Calculated properties

Task: estimate the r2SCAN result for Cu3ScS3 (R-3).
Answer: cell volume per atom 16 Å³ per atom

Task: estimate the r2SCAN+rVV10 result for Mg2Sb3I (C2/c).
Answer: K0 28 GPa

Q: What does r2SCAN give for NbMoO4 (P-1)?
A: The highest magnetic moment on any atom is 1.01 Bohr magnetons and the volume magnetization μ0M is 0.00 T.

Task: estimate the BEEF-vdW, on RPBE's structures result for ordered TiGe1.5Si0.5 (001) (Pmma).
Answer: adsorption energy ΔE_H calculated with the BEEF-vdW functional 0.15 eV, adsorption energy ΔE_N calculated with the BEEF-vdW functional 0.05 eV and E_ads(H) − E_ads(N) (BEEF-vdW) 0.10 eV

Task: estimate the HSE06 result for MgNiZrTi3O10 (P-1).
Answer: cell volume per atom 11 Å³ per atom

Q: What does r2SCAN give for the (010) surface of RbCuZrS3 (Cmcm)?
A: The E_vac − E_VBM is 1.8 eV.

Q: What does r2SCAN give for Si39C41 (I-4m2)?
A: The magnetic moment is 0.0 μ_B/atom.

Q: What does r2SCAN+U give for molybdic oxide (MoO3) (P213)?
A: The computed smallest valence-to-conduction band separation at the same k-point is 3.24 eV.
Measurements on MoO3 (orthorhombic alpha-MoO3, Pnma) find a smallest direct gap of 3.2 eV (nanostructure, diffuse reflectance spectroscopy).

Q: What does r2SCAN+rVV10 give for Ba4Sr2C9 (C2/m)?
A: The magnetic moment is 0.0 μ_B/atom.

Task: estimate the HSE06 result for CsTlBaPt2Ir4B7N7Te12 (P3).
Answer: computed Eg 0.4 eV

Q: What does revTPSS give for ordered Ta0.5Nb0.5Ru3 (Fm-3m)?
A: The heat of formation is -0.2 eV atom⁻¹.

Q: What does PBEsol give for ScZr2VN4 (scandium zirconium vanadium nitride) (I4/mmm) (compare: mixture)?
A: The band gap calculated with the PBEsol functional is 0.00 eV.

Task: estimate the r2SCAN result for the (121) surface of BeGa2SiAs4 (I-4).
Answer: surface energy γ 1.0 J m-2

Q: What does r2SCAN+U give for Ca4Ni4CrO3(PO4)(P2O7)3 (P1)?
A: The K0 is 78 GPa.

Q: What does r2SCAN give for ZrRu3C (Pm-3m)?
A: The theoretical density is 9.99 g/cm³, the formation energy with respect to competing phases is 30 meV per atom, the cohesive energy Ec is 6.81 eV atom⁻¹ and the DOS at the Fermi level is 0.27 per eV per atom.

Task: estimate the r2SCAN+U result for Ba7LaCu4(CO4)(AsO4)7 (Pm).
Answer: modulus of rigidity (G) 19 GPa and Young's modulus (Y) 51 GPa